{"compound": "ordered Ge0.25Sn0.375Si0.375", "space_group": "R3m, #160", "system": "under an applied pressure of 1 GPa", "method": "MACE-MPA-0 (machine-learned potential)", "atomic volume [Å^3/atom]": 26}
{"compound": "Ga2NAs", "space_group": "P3m1, #156", "system": "(0001) biaxial strain, ε = -2.4%", "method": "DFT-PBEsol", "atomic volume [Å^3/atom]": 16}
{"compound": "CoMnB2", "space_group": "I-4m2, #119", "method": "DFT (LDA)", "atomic volume [Å^3/atom]": 8}
{"compound": "SnGeCO", "space_group": "P3m1, #156", "method": "DFT-PBE", "atomic volume [Å^3/atom]": 16}
{"compound": "AlGaO3", "space_group": "Cm, #8", "method": "MACE-MPA-0 (machine-learned potential)", "atomic volume [Å^3/atom]": 10}
{"compound": "α′-InAg3", "expt.": "volume = 17.79 Å³/atom (diffraction)", "method": "revPBE+D3(BJ)", "atomic volume [Å^3/atom]": 18}
{"compound": "PbBeAs2", "space_group": "R3m, #160", "method": "DFT-PBEsol", "atomic volume [Å^3/atom]": 23}
{"compound": "H2SeO3", "space_group": "P1, #1", "method": "r2SCAN+D3(BJ)", "atomic volume [Å^3/atom]": 11}
{"compound": "lead hafnium oxide", "space_group": "I4/m, #87", "expt.": "PbHfO3 (Pbam): volume = 13.97 Å³/atom (diffraction)", "method": "SevenNet-0 (machine-learned potential)", "atomic volume [Å^3/atom]": 18}
{"compound": "VP2O7", "space_group": "P2_1, #4", "system": "(100) biaxial strain, ε = -1.2%", "expt.": "unstrained VP2O7 (P21): volume = 12.38 Å³/atom (diffraction)", "method": "SevenNet-0 (machine-learned potential)", "atomic volume [Å^3/atom]": 13}
{"compound": "NbInS4", "space_group": "P-6m2, #187", "method": "PBE+D3(BJ)", "atomic volume [Å^3/atom]": 20}
{"compound": "w-BN", "space_group": "P63mc", "system": "+1% uniaxial strain along [0001]", "expt.": "unstrained BN (F-43m): volume = 5.91 Å³/atom (diffraction)", "method": "DFT (r2SCAN)", "atomic volume [Å^3/atom]": 6}